Simulation summary

Si₂CGe (Pmn2₁) / DFT-PBE / volume 15.8 Å³ per atom
HfGeSiN₄ (P2₁/m) / PET-MAD-S 1.6 (machine-learned potential) / volume 13.0 Å³ per atom
ordered Li₄Si₀.₅Ge₀.₅O₄ (Amm2) / DFT-PBE / volume 9.5 Å³ per atom
ordered GeS₀.₂Te₀.₈ (Cm) / DFT-PBE / volume 26.6 Å³ per atom
LiZn₃ (P6₃/mmc) / PET-OMat-S (machine-learned potential) / volume 14.4 Å³ per atom
FePdPb₄ (I422) / SevenNet-0 (machine-learned potential) / volume 23.8 Å³ per atom
Au₂P₃ (C2/m) / DFT-PBEsol / volume 18.8 Å³ per atom [observed: volume 18.77 Å³/atom (diffraction)]
HfTi3O8 (Immm) / MACE-MPA-0 (machine-learned potential) / volume 11.2 Å³ per atom
ordered Mg₀.₅Zn₀.₅Te (P3m1) / DFT-PBEsol / volume 30.6 Å³ per atom
In₄YGaAl₆N₁₂ (P1) / PET-MAD-S 1.6+D3(BJ) (machine-learned potential) / volume 12.5 Å³ per atom
AgCoNiAl₃ (P3m1) / DFT-PBE / volume 13.4 Å³ per atom
Nb₂GaC (niobium gallium carbide) (P6₃/mmc) / DFT (LDA) / volume 13.8 Å³ per atom
ordered Zr₀.₅Ti₀.₅O₂ (P2₁/m) / MACE-MPA-0 (machine-learned potential) / volume 12.2 Å³ per atom
CdAl₂Se₄ (cadmium aluminum selenide) (C2) / PET-OMat-S+D3(BJ) (machine-learned potential) / volume 25.3 Å³ per atom [observed: CdAl2Se4 (I-4): volume 25.20 Å³/atom (diffraction)]
Sb₄Se₃SI₄ (Pm) / PBE+D3 / volume 32.1 Å³ per atom
AgInBr₄ (P2₁/c) / PBEsol+D3(BJ) / volume 27.1 Å³ per atom
ZnGeN2 (P21/c) / MACE-MPA-0 (machine-learned potential) / volume 12.4 Å³ per atom [observed: ZnGeN2 (Pna21): volume 11.40 Å³/atom (diffraction)]
2H-NbS2 (P63/mmc) / PBE+D3(BJ) / volume 18.7 Å³ per atom
L12 FeNi₃ / EAM (force field) / volume 10.4 Å³ per atom [observed: volume 11.14 Å³/atom (diffraction)]
Ni₂AlAs (Pmn2₁) / DFT-PBE / volume 13.5 Å³ per atom
SnGe₃AsS₂Cl (Pm) / rev-vdW-DF2 / volume 23.6 Å³ per atom
Zr₂TaC₂N (I4/mmm) / PET-MAD-S 1.6 (machine-learned potential) / volume 12.2 Å³ per atom
YHf₃ (Imm2) / DFT-PBEsol / volume 23.2 Å³ per atom
ordered Cd₀.₂Zn₀.₈Te₀.₃S₀.₃Se₀.₄ (Pm) / DFT (LDA) / volume 23.3 Å³ per atom
Ta₃Mo₃N₄ (P4mm) / DFT-PBE / volume 11.7 Å³ per atom
MoAl12 (Im-3) / DFT-PBE / volume 16.8 Å³ per atom
PdPt₃S₄ (Fmmm) / PET-OMat-S (machine-learned potential) / volume 19.1 Å³ per atom
HfZrSi2O8 (I-4m2) / SevenNet-0 (machine-learned potential) / volume 11.2 Å³ per atom
BSb (F-43m) / DFT-PBEsol / volume 17.9 Å³ per atom
ordered Sn₀.₅Si₀.₅O₂ (Pmn2₁) / DFT-PBE / volume 10.4 Å³ per atom
In2SeS (P3m1) / DFT (LDA) / volume 26.1 Å³ per atom
ordered In₀.₅Ga₀.₂₅Al₀.₂₅N (Pm) / DFT-PBEsol / volume 13.0 Å³ per atom